According to GGA-PBEsol, NbRu5Al4 (space group P4/mmm) has a cell volume per atom of 13.7 A^3/atom. According to optPBE-vdW, AlAuO2 (space group Pna21) has a cell volume per atom of 14.2 A^3/atom. At the r²SCAN+D3(BJ) level, HfTeSe (space group C2/m) (+0.75% biaxial strain in the (100) plane) shows a cell volume per atom of 28.6 A^3/atom. At the MACE-MPA-0 (machine-learned potential) level, MnK2Cl4Br2 (space group I4/mmm) (+2.4% biaxial strain in the (001) plane) shows a cell volume per atom of 29.9 A^3/atom. At the GGA-PBEsol level, Hg3SSeTe (space group Cm) shows a cell volume per atom of 29.4 A^3/atom. According to rVV10, N (elemental nitrogen) (space group C2/c) (at 6 GPa) has a cell volume per atom of 13.3 A^3/atom. At the GGA-PBEsol level, ordered Cd0.5Zn0.5S0.75Se0.25 (space group Cmm2) (+3.6% uniaxial strain along [010]) shows a cell volume per atom of 22.8 A^3/atom. According to GGA-PBEsol, CuAu (space group Pm-3m) has a cell volume per atom of 14.2 A^3/atom. Experiment gives CuAu (P4/mmm) a volume of 14.39 Å³/atom (diffraction). According to mBEEF, Sr2IrH5 (space group I4mm) (+3.6% uniaxial strain along [001]) has a cell volume per atom of 14.5 A^3/atom. According to GFN1-xTB (tight binding), SnGeSi4 (space group I-4m2) has a cell volume per atom of 23.8 A^3/atom. According to PET-OMat-S (machine-learned potential), Pt5Mn (space group Cmmm) (+1% biaxial strain in the (010) plane) has a cell volume per atom of 15.4 A^3/atom. At the GGA-PBEsol level, ordered SrCaSi0.5Ge0.5O4 (space group C2) shows a cell volume per atom of 14.3 A^3/atom. At the HSE level, Ru2WNbTa2 (space group Cmmm) (at 20 GPa) shows a cell volume per atom of 14.9 A^3/atom. According to LDA, YAgZnAl2 (space group I4mm) has a cell volume per atom of 18.1 A^3/atom. According to rev-vdW-DF2, ScRbO2 (space group P63/mmc) has a cell volume per atom of 14.6 A^3/atom. In the lab, it shows a volume of 14.63 Å³/atom (diffraction). According to r²SCAN, IrNaRb2F6 (space group Fm-3m) has a cell volume per atom of 15.4 A^3/atom. According to SevenNet-l3i5 (machine-learned potential), Al2AgAu2Sr (space group P-3m1) has a cell volume per atom of 21.6 A^3/atom. According to rev-vdW-DF2, ordered HfSnSe2.5S1.5 (space group Cm) has a cell volume per atom of 25.2 A^3/atom. According to r²SCAN+D3(BJ), Mg2BaO3 (space group Immm) (at 12 GPa) has a cell volume per atom of 12.0 A^3/atom. At the vdW-DF3-opt1 level, CoVGe (space group P63/mmc) (-0.8% biaxial strain in the (0001) plane) shows a cell volume per atom of 12.0 A^3/atom. At the r²SCAN level, BiCs2Rb (space group Fm-3m) shows a cell volume per atom of 50.8 A^3/atom. According to r²SCAN+D3(BJ), alpha-carbon monoxide (space group P213) (at 1.5 GPa) has a cell volume per atom of 16.8 A^3/atom. According to PET-OMat-S (machine-learned potential), AgAu4Sn (space group F-43m) has a cell volume per atom of 20.3 A^3/atom. At the vdW-DF3-opt2 level, P3Cl (space group Cmc21) shows a cell volume per atom of 20.1 A^3/atom. At the PET-MAD-S 1.6 (machine-learned potential) level, ordered GeS0.2Se0.8 (space group C2/m) shows a cell volume per atom of 21.9 A^3/atom. According to BEEF-vdW, ordered Na0.5Li1.5BF5 (space group C2/m) (+1% biaxial strain in the (001) plane) has a cell volume per atom of 11.6 A^3/atom. According to GGA-PBEsol, AgCsS (space group P-6m2) has a cell volume per atom of 28.2 A^3/atom. According to r²SCAN+D3(BJ)-ATM, GaV2ZrN (space group Cmcm) has a cell volume per atom of 13.3 A^3/atom. At the r²SCAN+D3(BJ)-ATM level, ordered Ba0.5Sr0.5Ga2O4 (space group P-31m) shows a cell volume per atom of 14.5 A^3/atom. According to TM, Hf4O (space group Pm-3m) has a cell volume per atom of 17.8 A^3/atom. According to bond-order (force field), ZnCdTe2 (space group P-4m2) (2 + 2 superlattice) has a cell volume per atom of 30.6 A^3/atom. According to r²SCAN, NiScF6 (space group R-3) has a cell volume per atom of 12.9 A^3/atom.